Calculated properties

Q: What does PET-OMAD-S (machine-learned potential) give for Pb2ZrSnO6 [#160] (P = 7.5 GPa)?
A: The volume is 13.4 Å³ per atom.

Q: What does PBE0@PBE give for AgLuO2 [#166]?
A: The calculated smallest direct gap is 4.196 eV.

Q: What does PBE give for an atomically thin sheet of SnGeS2TeSe (+3% in-plane uniaxial strain perpendicular to the shortest lattice vector)?
A: The transverse strain in the plane is -0.893 %.

Task: estimate the vdW-DF-cx result for LiSbTe2 [#164] (-2% uniaxial deformation along [0001]).
Answer: calculated band gap 0.55 eV

Task: estimate the BLYP result for NaNbO2S [#123] (P = 20 GPa).
Answer: calculated smallest direct gap 0.816 eV

Task: estimate the MACE-MPA-0 (machine-learned potential) result for RhPtO4 [Cmmm] (+1.5% uniaxial strain along [010]).
Answer: energy relative to the unstrained cell 2.214 meV/atom and uniaxial stress, positive in tension 4.139 GPa

Task: estimate the PBEsol result for GaAl6P7 [#119].
Answer: volume 20.4 Å³ per atom

Task: estimate the PBE result for SrLuAl4Ge4 [P2/m] (+2.4% biaxial strain in the (001) plane, other dimensions held).
Answer: mean distance to the nearest neighbour 2.682 Å, shortest distance from Al to its first shell of neighbours 2.560 Å and longest distance from Al to its first shell of neighbours 2.651 Å

Q: What does PBEsol give for Cs3BrI2 [C2/m]?
A: The shortest distance from Br to its first shell of neighbours is 3.715 Å and the longest distance from Br to its first shell of neighbours is 3.827 Å.

Task: estimate the LDA result for AgSbSe2 [P3m1].
Answer: volume 28.0 Å³ per atom

Q: What does PBE give for CaTiO3 [#160]?
A: The volume is 12.0 Å³ per atom.
Measurements on CaTiO3 (Pnma) find a volume of 11.18 Å³/atom (diffraction).

Task: estimate the r²SCAN+rVV10 result for PtPdSTe [#160] (remark: doubtful: it includes the strain energy of another functional's geometry).
Answer: formation energy -0.16 eV per atom